Calculated properties

We ran DFT-PBEsol on zirconium mononitride [P63/mmc, #194] and found that its ρ is 7.404 g/cm^3, its average nearest-neighbour interatomic distance is 2.278 Å, its unit cell dimension a is 3.165 Å, its lattice parameter c is 5.441 Å and its mean Zr-site bond distance (CN = 6) is 2.278 Å. Experiment gives ZrN (fcc, Fm-3m) a density of 7.32 g/cm³. We ran DFT-PBEsol on MnFeCo2 [Imm2] and found that its unit cell dimension a is 2.791 Å, its b lattice parameter is 3.958 Å, its lattice parameter c is 8.015 Å, its ρ is 8.575 g/cm^3, its average nearest-neighbour interatomic distance is 2.416 Å and its shortest Fe nearest-neighbour distance is 2.411 Å. When MoSSe [P63mc] is calculated with rev-vdW-DF2, the computed VBM–CBM gap is 0.79 eV. Experiment gives MoSSe (Janus 1H monolayer, P3m1) an optical gap of 1.75 eV (monolayer, 77 K, photoluminescence). When AlAs5Ga4 [I-4, #82] is calculated with DFT-r2SCAN, the polycrystalline P-wave velocity is 5.242 km s⁻¹, the transverse wave speed cT in a polycrystalline solid is 3.081 km s⁻¹ and the Debye characteristic temperature from elastic data is 358.6 K. When NiPd2PtSi4 [P4mm, #99] is calculated with DFT-PBEsol, the unit cell dimension a is 3.311 Å, the lattice parameter c is 9.820 Å, the ρ is 8.929 g/cm^3, the average nearest-neighbour interatomic distance is 2.397 Å, the shortest Pd nearest-neighbour distance is 2.429 Å and the maximum distance from Pd to its first-shell neighbors is 2.875 Å. When TiMo2N3 [P-3m1] (+2.25% shear strain between [0001] and [11-20]) is calculated with DFT-PBE, the average nearest-neighbour interatomic distance is 2.135 Å, the shortest Mo nearest-neighbour distance is 2.156 Å and the maximum distance from Mo to its first-shell neighbors is 2.209 Å. We ran MACE-MPA-0 (machine-learned potential) on Al2O6SnSr [R32, #155] (remark: without LO-TO splitting) and found that its ω_max(Γ) is 752 cm-1. We ran PET-OMAD-S (machine-learned potential) on In3B2P3Sb2 [R3m] (at 4 GPa) and found that its cell volume per atom is 20.3 Å^3/atom. We ran DFT (LDA) on WNbO4 [Cmmm] and found that its average DOS within approximately ±0.2 eV of the Fermi level is 0.477 states/eV per atom. When Nb2O10Zr3 [C2/m, #12] is calculated with DFT-PBEsol, the E_form is -3.08 eV atom⁻¹. We ran DFT-PBEsol on Ni3O4 [Fd-3m] (+3% biaxial strain in the (001) plane) and found that its cell volume per atom is 9.3 Å^3/atom. We ran DFT-HSE06 on wurtzite MgS [P63mc] (started as wurtzite) and found that its computed VBM–CBM gap is 4.54 eV. When tausonite (strontium titanium oxide) (biaxially strained by +1.5% in the (001) plane, cell otherwise fixed) is calculated with DFT-HSE06, the computed min. direct gap is 3.627 eV. Measurements on unstrained SrTiO3 (cubic perovskite, Pm-3m) find a smallest direct gap of 3.75 eV. We ran DFT-PBE on Mg2S4SeZn3 [R3m, #160] (under uniaxial strain of +3% in the [11-20] direction) and found that its average Poisson strain is -0.914 %. When cubic perovskite potassium bismuthate [Pm-3m, #221] is calculated with DFT-PBE, the average DOS within approximately ±0.2 eV of the Fermi level is 0.432 states/eV per atom, the Voigt–Reuss–Hill shear modulus is 64.75 GPa, the Hill-averaged Young's modulus is 154.0 GPa, the elastic tensor component C11 is 214.8 GPa, the elastic tensor component C12 is 16.60 GPa and the elastic tensor component C44 is 48.39 GPa. We ran RPBE on C4Si3Ta [Pm, #6] and found that its average DOS within approximately ±0.2 eV of the Fermi level is 0.214 states/eV per atom. When GeSi9 [I-4, #82] is calculated with DFT-PBE, the elastic tensor component C13 is 54.66 GPa, the elastic tensor component C33 is 148.8 GPa, the elastic tensor component C44 is 73.37 GPa, the Poisson's ratio (Voigt–Reuss–Hill average) is 0.212, the Vickers hardness (empirical model) is 9.270 GPa and the polycrystalline P-wave velocity is 8.023 km s⁻¹. We ran DFT-PBEsol on calcium chloride [Fm-3m, #225] ((001)-plane biaxial strain: +1%) and found that its computed VBM–CBM gap is 4.65 eV. Experimentally, unstrained CaCl2 (Pnnm) has a band gap of 10.5 eV (single crystal, XPS and quantum yield). We ran DFT-PBE on Al5AsP4 [Imm2, #44] and found that its cell volume per atom is 21.4 Å^3/atom. When AlMnPtSn [F-43m, #216] is calculated with PET-OMat-S (machine-learned potential), the cell volume per atom is 17.5 Å^3/atom. When AlAsBN [Pmm2, #25] (fixed AlBNP cell) is calculated with DFT-PBEsol, the average nearest-neighbour interatomic distance is 1.775 Å and the mean As-site bond distance (CN = 2) is 2.070 Å. We ran DFT-PBEsol on Cd4SnSiO8 [C2/m] and found that its electron effective mass is 0.18 m_e. We ran DFT-PBEsol on NaSb2Se4Tl [C2/m, #12] (under uniaxial strain of +1% in the [001] direction) and found that its unit cell dimension a is 14.44 Å, its b lattice parameter is 4.119 Å, its lattice parameter c is 7.281 Å, its ρ is 6.135 g/cm^3, its average nearest-neighbour interatomic distance is 2.860 Å and its shortest Na nearest-neighbour distance is 3.016 Å. When Pt2S6Sn [P-31m, #162] ((0001)-plane biaxial strain: +2%) is calculated with DFT (LDA), the direction-averaged hole mass mh (harmonic mean) is 0.627 m_e.